Calculated properties

As measured, Li3Sb (Fm-3m) has a volume of 17.64 Å³/atom (diffraction). lithium antimonide in Pm-3m was studied in LDA, where its volume per atom equals 17.1 Å³ per atom.
Within LDA, ordered Zr0.5Ti0.5Te2 in P2/m is found to have a volume per atom of 27.0 Å³ per atom.
Experiment gives VPO5 (Pnma) a volume of 11.87 Å³/atom (diffraction). vanadyl phosphate in C2/m was studied in PBE+U, where its volume per atom equals 12.2 Å³ per atom.
Experimentally, CdS (P63mc) has a volume of 25.12 Å³/atom (diffraction). wurtzite CdS in P63mc was studied in PET-OMat-S+D3(BJ) (machine-learned potential), where its volume per atom equals 25.2 Å³ per atom.
Within PET-OMat-S (machine-learned potential), Ti4MoWNi2Si8 in Cm is found to have a volume per atom of 14.3 Å³ per atom.
In the lab, InGaO3 (P63/mmc) shows a volume of 11.42 Å³/atom (diffraction). monoclinic InGaO3 in C2/m was studied in PBEsol, where its volume per atom equals 12.4 Å³ per atom.
When NaCl (Fm-3m) is measured, the volume is 22.43 Å³/atom (diffraction). Within PBE, NaCl in I4/mmm is found to have a volume per atom of 23.1 Å³ per atom.
Within SevenNet-l3i5 (machine-learned potential), Ti2S3O in Amm2 is found to have a volume per atom of 17.3 Å³ per atom.
Within PET-OMat-S (machine-learned potential), ordered Al0.5Ga0.5As in P4/mmm is found to have a volume per atom of 19.1 Å³ per atom.
Within PBE+D3(BJ), ZrSSe in P3m1 is found to have a volume per atom of 23.1 Å³ per atom.
MnFeCo2B2 in Fmm2 was studied in PBEsol, where its volume per atom equals 8.5 Å³ per atom.
Measurements on InSb2S4Cl (C2/m) find a volume of 24.32 Å³/atom (293 K, diffraction). Within r2SCAN+D3(BJ), InSb2S4Cl in C2/m is found to have a volume per atom of 24.2 Å³ per atom.
Within r2SCAN+D3(BJ), NbW3Se8 in Pmm2 is found to have a volume per atom of 20.8 Å³ per atom.
BaCaCu4O4 in I-4m2 was studied in PBE, where its volume per atom equals 15.5 Å³ per atom.
ordered Si0.5Ge0.125Sn0.375 in Pmm2 was studied in PBE, where its volume per atom equals 26.2 Å³ per atom.
MgZn3O4 in Cm was studied in SevenNet-l3i5 (machine-learned potential), where its volume per atom equals 12.4 Å³ per atom.
In the lab, CsCrCl3 (P63mc) shows a volume of 28.38 Å³/atom (diffraction). Within PBEsol, β-cesium chromium trichloride (remark: not the ground state) is found to have a volume per atom of 27.0 Å³ per atom.
CaZn3F8 in Pm-3m was studied in r2SCAN, where its volume per atom equals 11.1 Å³ per atom.
Within PBE, GaAl2NAs2 in Imm2 is found to have a volume per atom of 18.7 Å³ per atom.
In experiments on Bi (R-3m), the volume is 35.38 Å³/atom (diffraction). Within PET-OMat-S (machine-learned potential), rhombohedral Bi in R-3m is found to have a volume per atom of 36.7 Å³ per atom.
Within SevenNet-l3i5 (machine-learned potential), zinc blende Si0.5Ge0.5 is found to have a volume per atom of 21.9 Å³ per atom.
Within r2SCAN, Ta2NbC3 in C2/m is found to have a volume per atom of 11.2 Å³ per atom.
ordered AlAs0.5P0.5 in P-4m2 was studied in PET-OMAD-S+D3(BJ) (machine-learned potential), where its volume per atom equals 21.1 Å³ per atom.
When Au2O3 (Fdd2) is measured, the volume is 12.95 Å³/atom (diffraction). gold(III) oxide in Fdd2 was studied in SevenNet-0+D3(BJ) (machine-learned potential), where its volume per atom equals 13.5 Å³ per atom.